Simulation summary

Formula, Space group, System, Method, Remark, Result, measured
NaMgPO3, Cmcm, -, r²SCAN, doubtful, electronic density of states near the Fermi level (within about 0.4 eV) 0.624 states/eV per atom, -
rhombohedral ordered Mg0.5Zn0.5Se, "R-3m, #166", uniaxial [0001] strain of +2%, GGA-PBEsol, -, electron effective mass 0.21 m_e, -
tetragonal Ni2Al5, "I4/mmm, #139", -, r2SCAN+rVV10, -, electronic density of states near the Fermi level (within about 0.2 eV) 0.309 states/eV per atom, -
rhombohedral Lu2Zn17, "R-3m, #166", -, PET-OMat-S (machine-learned potential), -, mean atomic volume 15.9 Å³ per atom, volume 15.85 Å³/atom (diffraction)
monoclinic LiAsSe2, "Cc, #9", -, r²SCAN, doubtful: it includes the strain energy of another functional's geometry, formation energy per atom -0.63 eV atom⁻¹, -
Rh2O3(III)-type diindium trioxide, -, -, GGA-PBE, -, theoretical lowest direct bandgap 0.877 eV, "In2O3 (cubic bixbyite, Ia-3): band gap 2.7 eV (single crystal, photoemission)"
hexagonal Ti7Nb2, "P-6m2, #187", -, GGA-PBE, -, formation energy per atom 0.04 eV atom⁻¹, -
tetragonal Ba2ZrTiO6, "P4/mmm, #123", -, GGA-PBE, -, theoretical lowest direct bandgap 2.319 eV, -
Bi2SeTe2, -, two-dimensional (2D) nanosheet, SCAN, doubtful, conduction band minimum below the vacuum level 4.91 eV, -
hexagonal cadmium monosulfide, -, -, GGA-PBEsol, -, mean atomic volume 24.8 Å³ per atom, volume 25.12 Å³/atom (diffraction)
tetragonal Tl2Ge2Cl3Br3, "P-4m2, #115", -, DFT-LDA, without LO-TO splitting, top zone-centre optical mode 226 cm^-1, -
Ni2AuIn3, Cmmm, -, GGA-PBE, without LO-TO splitting, top zone-centre optical mode 211 cm^-1, -
rhombohedral GdYPt2Bi2, "R3m, #160", -, WC, -, net magnetization 1.17 μB/atom, -
1T-platinum(IV) selenide, "P-3m1, #164", "+2% strain along the [0001] axis, no transverse cell relaxation", rev-vdW-DF2, -, theoretical band-gap energy 0.00 eV, "PtSe2 (1T, P-3m1): band gap 0.62 eV (film, bilayer, scanning tunneling spectroscopy)"
monoclinic yttrium sesquioxide, "P21/m, #11", -, r2SCAN+rVV10, doubtful: it includes the strain energy of another functional's geometry, formation energy per atom -3.92 eV atom⁻¹, Y2O3 (C): formation enthalpy -1905.3 kJ/mol (298 K)
tetragonal Sr2TiZrO6, "I4/m, #87", -, GGA-PBE, -, mean atomic volume 13.2 Å³ per atom, -
monoclinic ordered WSe1.75Te0.25, "Cm, #8", ε_biax = -2.4% in the (100) plane, GFN1-xTB (tight binding), doubtful, electron effective mass 0.45 m_e, -
orthorhombic strontium tin oxide, "Imma, #74", ε_biax = -4.5% in the (001) plane, revPBE+D3, without LO-TO splitting, top zone-centre optical mode 757 cm^-1, -
α-CsCl, Pm-3m, -, GGA-PBE, -, mean atomic volume 37.0 Å³ per atom, volume 35.04 Å³/atom (diffraction)
tetragonal LaIrSi3, "I4mm, #107", ε_biax = -0.75% in the (110) plane, MACE-MPA-0 (machine-learned potential), -, lowest optical phonon frequency at Γ (imaginary shown as negative) 103.2 cm^-1, -
WGe2, I4/mmm, at 3 GPa, GGA-PBEsol, -, electronic density of states near the Fermi level (within about 0.2 eV) 0.271 states/eV per atom; mean magnitude of the group velocity on the Fermi surface 4.679 10⁵ m/s, -
VPtSe2Te2, P2/m, on the lattice of TaPtSe2Te2, vdW-DF2, -, electronic density of states near the Fermi level (within about 0.2 eV) 0.593 states/eV per atom; spin polarisation of the electronic states near the Fermi level 45.07 %; maximum site-projected spin moment 1.645 Bohr magnetons, -
tetragonal HfZr2TiO8, "I-42m, #121", -, r²SCAN, -, mean atomic volume 11.0 Å³ per atom, -
monoclinic CrFeB8, "C2/m, #12", -, PET-OMat-S (machine-learned potential), -, G_VRH 213.5 GPa; modulus of elasticity (Hill average) 505.8 GPa; Poisson's ratio (Voigt–Reuss–Hill average) 0.185; longitudinal wave velocity of the polycrystalline aggregate 11.22 km s⁻¹; transverse elastic wave velocity in the polycrystal 6.975 km s⁻¹; Debye temperature derived from elastic moduli 1177 K, -